{"compound": "zincblende SnGe", "method": "DFT-PBE", "energy of formation [eV/atom]": 0.03}
{"compound": "PdAsSe", "system": "(110) surface slab, about 9 Å thick, with S for the outermost Se", "method": "DFT-PBEsol", "work function [eV]": 5.17}
{"compound": "In3Ag2", "system": "(0001) surface slab, about 12 Å thick, with Sn for the outermost In", "method": "DFT (LDA)", "calculated band gap [eV]": 0.00}
{"compound": "W2Se3S", "space_group": "Cm, monoclinic", "system": "ultrathin sheet, 1 layer", "method": "PBE+D3(BJ)", "mean distance to the nearest neighbour [Å]": 2.471, "height between the outermost atoms [Å]": 3.453, "lattice constant a [Å]": 6.501, "lattice constant b [Å]": 11.26}
{"compound": "CdNaO2", "space_group": "R-3m, rhombohedral", "system": "Mn_Cd, 14.3% Mn", "method": "DFT-PBEsol", "lattice constant a [Å]": 3.270, "lattice constant c [Å]": 16.18, "mean distance from the doped site to its 6 nearest neighbours [Å]": 1.871, "change in volume per atom [%]": -2.738}
{"compound": "GaLiS2", "space_group": "C2, monoclinic", "expt.": "GaLiS2 (Pna21): volume = 20.01 Å³/atom (diffraction)", "method": "MACE-MPA-0+D3(BJ) (machine-learned potential)", "volume [Å³/atom]": 19.0}
{"compound": "Mg2HgZnO4", "space_group": "Amm2", "system": "(010) surface, 8.0 Å film", "method": "DFT-PBE", "remark": "doubtful: the cells may differ in a second way, such as a distortion that only some of them made, so their differences needn't come from the stated change", "surface energy [J/m2]": 1.36}
{"compound": "4H-SnS2", "space_group": "P63mc, hexagonal", "system": "O_S (site 2 of 2), 1 in 16", "expt.": "undoped SnS2 (4-layer polytype, P63mc): band gap = 2.22 eV (optical absorption)", "method": "HSE06@PBE", "calculated widest gap near the Fermi level [eV]": 1.760, "calculated gap between filled and empty levels [eV]": 1.760}
{"compound": "Sb4Se5S", "space_group": "Pmn21, orthorhombic", "method": "SevenNet-0+D3(BJ) (machine-learned potential)", "bulk modulus [GPa]": 29}
{"compound": "GaInP2", "space_group": "Pmn21, orthorhombic", "system": "(1 0 0) surface plane, 8.0 Å film", "method": "PET-OMAD-S (machine-learned potential)", "surface energy [J/m2]": 0.66}
{"compound": "Ti2ZrHf2N5", "space_group": "R-3m, rhombohedral", "method": "PET-OMat-S (machine-learned potential)", "elastic constant C44 [GPa]": 166.4, "Poisson's ratio (Hill average)": 0.259}
{"compound": "AlZnScO4", "space_group": "R3m, rhombohedral", "system": "(11-20) surface plane, 4.8 Å film", "method": "MACE-MPA-0 (machine-learned potential)", "surface energy [J/m2]": 1.23}
{"compound": "high-temperature clinoenstatite (MgSiO3)", "system": "(0 0 1) surface plane, 9.8 Å film", "expt.": "bulk MgSiO3 (enstatite, Pbca): band gap = 8.8 eV (300 K, normal-incidence specular reflectance)", "method": "DFT-PBEsol", "calculated smallest direct gap [eV]": 3.150}
{"compound": "VGaSr2O6", "space_group": "Fm-3m, cubic", "method": "DFT-PBEsol", "remark": "doubtful", "hole mass (harmonic mean over directions) [m_e]": 1.116}
{"compound": "Si3CGe2", "space_group": "Cm, monoclinic", "system": "V_Si[0] (next to 1 C), 30-atom cell, from the pure elements", "method": "revPBE", "remark": "doubtful: it includes the strain energy of another functional's geometry", "defect formation energy [eV]": 1.43}
{"compound": "InSbSe3", "space_group": "R3m", "system": "sheet, 1 layer", "method": "PBE+D3(BJ)", "cleavage energy [J/m2]": 0.40}